Calculated properties

## Ba2TeBr2 [R-3m]
r2SCAN+D3(BJ) results
ρ: 4.422 g/cm3
mean distance to the closest neighbouring atom: 3.281 Å
average nearest-neighbor distance around Ba (CN = 6): 3.369 Å

## BiAuK2 [Cmcm]
r²SCAN results
ρ: 5.650 g/cm3
mean distance to the closest neighbouring atom: 3.132 Å
cell length a: 10.71 Å
lattice parameter b: 7.860 Å
lattice parameter c: 6.758 Å
average nearest-neighbor distance around K (CN = 2): 3.516 Å
experiment: a = 10.632 Å (single crystal, single-crystal X-ray diffraction, on the paper's own axes)

## CuAgCd [I4mm]
r²SCAN results
ρ: 9.684 g/cm3
mean distance to the closest neighbouring atom: 2.691 Å
cell length a: 3.171 Å
lattice parameter c: 9.680 Å
mean Cd-site bond distance (CN = 12): 2.918 Å

## GaFeRhCo [Pmmm]
r²SCAN results
ρ: 9.418 g/cm3
mean distance to the closest neighbouring atom: 2.521 Å
average nearest-neighbor distance around Co (CN = 8): 2.544 Å
average nearest-neighbor distance around Rh (CN = 8): 2.544 Å

## Ru4Y2Ge2AsP [Amm2]
r²SCAN results
ρ: 8.116 g/cm3
mean distance to the closest neighbouring atom: 2.517 Å
cell length a: 5.898 Å
lattice parameter b: 5.891 Å
lattice parameter c: 9.814 Å
average nearest-neighbor distance around P (CN = 5): 2.354 Å

## GaPtV [P63/mmc]
r²SCAN results
remark: not the ground state; doubtful
ρ: 12.19 g/cm3
mean distance to the closest neighbouring atom: 2.549 Å
cell length a: 4.328 Å
lattice parameter c: 5.302 Å
mean V-site bond distance (CN = 14): 2.803 Å

## MgCd3Te4 [C2/m]
r²SCAN results
ρ: 6.448 g/cm3
cell length a: 14.25 Å
lattice parameter b: 4.284 Å
lattice parameter c: 7.471 Å
angle between the a and c axes of the conventional cell: 99.99 degrees
mean Te-site bond distance (CN = 6): 3.043 Å

## ScLi2NaP2 [P-3m1]
r²SCAN results
ρ: 2.375 g/cm3
mean distance to the closest neighbouring atom: 2.528 Å
cell length a: 4.067 Å
lattice parameter c: 7.017 Å
mean Sc-site bond distance (CN = 6): 2.790 Å

## FeN [I4/mmm]
PBEsol results
ρ: 7.222 g/cm3
mean distance to the closest neighbouring atom: 1.999 Å
cell length a: 2.835 Å
lattice parameter c: 3.998 Å
mean Fe-site bond distance (CN = 6): 2.003 Å

## Au2FeMn3C2 [Pm]
r²SCAN results
ρ: 11.02 g/cm3
mean distance to the closest neighbouring atom: 2.160 Å
cell length a: 5.053 Å
lattice parameter b: 2.931 Å
lattice parameter c: 6.717 Å
angle between the a and c axes of the conventional cell: 104.7 degrees

## Sc3Cd3Sb3SeS2 [Cm]
HSE06 results
ρ: 4.367 g/cm3
mean distance to the closest neighbouring atom: 2.615 Å
cell length a: 7.679 Å
lattice parameter b: 13.32 Å
lattice parameter c: 7.726 Å
angle between the a and c axes of the conventional cell: 109.3 degrees

## L12 FeNi3 [Pm-3m], -3% [110] uniaxial strain
r²SCAN results
ρ: 9.006 g/cm3
mean distance to the closest neighbouring atom: 2.410 Å
shortest Fe–neighbor distance in the first coordination shell: 2.410 Å
longest Fe–X distance (X = first-shell neighbor): 2.487 Å
mean transverse strain ε_trans: 0.802 %

## Ga5PAs4 [I-4m2]
r²SCAN results
ρ: 5.076 g/cm3
mean distance to the closest neighbouring atom: 2.429 Å
cell length a: 3.979 Å
lattice parameter c: 28.07 Å
mean Ga-site bond distance (CN = 4): 2.435 Å

## RbLiHgTe2 [Cmme]
r²SCAN results
ρ: 5.184 g/cm3
mean distance to the closest neighbouring atom: 2.937 Å
cell length a: 6.542 Å
lattice parameter b: 15.63 Å
lattice parameter c: 6.867 Å
average nearest-neighbor distance around Rb (CN = 16): 4.226 Å

## InZnAuBa [R3m]
r²SCAN results
ρ: 7.673 g/cm3
mean distance to the closest neighbouring atom: 2.950 Å
cell length a: 4.600 Å
lattice parameter c: 18.23 Å
mean Au-site bond distance (CN = 6): 2.775 Å

## TaNb2Hg6In3 [Cmmm]
r²SCAN results
ρ: 11.59 g/cm3
mean distance to the closest neighbouring atom: 2.892 Å
lattice parameter c: 9.479 Å
mean Hg-site bond distance (CN = 12): 3.235 Å

## TaCoPtZn [I-4m2]
r²SCAN results
ρ: 14.90 g/cm3
mean distance to the closest neighbouring atom: 2.677 Å
cell length a: 3.896 Å
lattice parameter c: 7.347 Å
mean Co-site bond distance (CN = 12): 2.703 Å

## SnRuNb6 [Pm-3]
r²SCAN results
ρ: 9.076 g/cm3
mean distance to the closest neighbouring atom: 2.619 Å
cell length a: 5.220 Å
mean Ru-site bond distance (CN = 12): 2.898 Å

## ScAl2N3 [Imm2]
r²SCAN results
ρ: 3.341 g/cm3
mean distance to the closest neighbouring atom: 1.924 Å
cell length a: 3.191 Å
lattice parameter b: 9.699 Å
lattice parameter c: 4.527 Å
mean Al-site bond distance (CN = 4): 1.907 Å

## CdGa3Ba [I4mm]
r²SCAN results
ρ: 6.339 g/cm3
mean distance to the closest neighbouring atom: 2.865 Å
cell length a: 4.606 Å
lattice parameter c: 11.33 Å
mean Cd-site bond distance (CN = 5): 2.767 Å

## MoCo [P4/mmm]
r²SCAN results
ρ: 10.15 g/cm3
mean distance to the closest neighbouring atom: 2.613 Å
cell length a: 2.625 Å
lattice parameter c: 3.677 Å
mean Co-site bond distance (CN = 12): 2.617 Å

## Li2GeI4 [C2/m]
r²SCAN results
ρ: 4.395 g/cm3
mean distance to the closest neighbouring atom: 2.901 Å
cell length a: 15.39 Å
lattice parameter b: 4.357 Å
lattice parameter c: 7.412 Å
angle between the a and c axes of the conventional cell: 115.4 degrees

## InSn2Au3 [P-6m2]
PBEsol results
ρ: 11.96 g/cm3
mean distance to the closest neighbouring atom: 2.888 Å
cell length a: 3.264 Å
lattice parameter c: 14.19 Å
mean Sn-site bond distance (CN = 12): 3.208 Å

## CdZnSr2Ba2 [Amm2]
r²SCAN results
ρ: 4.114 g/cm3
mean distance to the closest neighbouring atom: 3.471 Å
cell length a: 5.835 Å
lattice parameter b: 5.824 Å
lattice parameter c: 14.91 Å
average nearest-neighbor distance around Ba (CN = 9): 3.833 Å

## MgPb2SSe2 [Imm2]
r²SCAN results
ρ: 6.794 g/cm3
mean distance to the closest neighbouring atom: 2.834 Å
cell length a: 4.091 Å
lattice parameter b: 5.955 Å
lattice parameter c: 12.62 Å
mean Mg-site bond distance (CN = 6): 2.810 Å

## InScO3 [P63/mmc]
HSE06 results
ρ: 5.362 g/cm3
mean distance to the closest neighbouring atom: 2.105 Å
cell length a: 3.474 Å
lattice parameter c: 12.31 Å
mean Sc-site bond distance (CN = 6): 2.209 Å

## ZnHgCd2S4 [Cm]
HSE06 results
ρ: 5.329 g/cm3
mean distance to the closest neighbouring atom: 2.451 Å
cell length a: 13.56 Å
lattice parameter b: 4.075 Å
lattice parameter c: 7.083 Å
angle between the a and c axes of the conventional cell: 99.86 degrees

## NbTaCaO6 [Cm]
r²SCAN results
ρ: 5.495 g/cm3
mean distance to the closest neighbouring atom: 1.917 Å
cell length a: 9.984 Å
lattice parameter b: 3.817 Å
lattice parameter c: 7.233 Å
angle between the a and c axes of the conventional cell: 116.0 degrees

## Pt2ScYSb2 [P-4m2]
PBEsol results
ρ: 9.615 g/cm3
mean distance to the closest neighbouring atom: 2.767 Å
average nearest-neighbor distance around Y (CN = 4): 2.829 Å
average nearest-neighbor distance around Sc (CN = 4): 2.736 Å

## GaInS3 [Cmc21]
r2SCAN+D3(BJ) results
ρ: 4.188 g/cm3
mean distance to the closest neighbouring atom: 2.327 Å
cell length a: 3.763 Å
lattice parameter b: 19.23 Å
lattice parameter c: 6.154 Å
average nearest-neighbor distance around S (CN = 2): 2.390 Å
experiment: a = 3.811, b = 19.06, c = 6.194 Å (on the paper's own axes)

## In2CuLiTe3Se [Cm]
HSE06 results
ρ: 5.271 g/cm3
mean distance to the closest neighbouring atom: 2.571 Å
cell length a: 8.845 Å
lattice parameter b: 8.717 Å
lattice parameter c: 7.597 Å
angle between the a and c axes of the conventional cell: 125.0 degrees

## SnCdTl2Te3Se [Cm]
r²SCAN results
ρ: 7.462 g/cm3
mean distance to the closest neighbouring atom: 2.924 Å
cell length a: 8.753 Å
lattice parameter b: 12.59 Å
lattice parameter c: 6.211 Å
angle between the a and c axes of the conventional cell: 134.2 degrees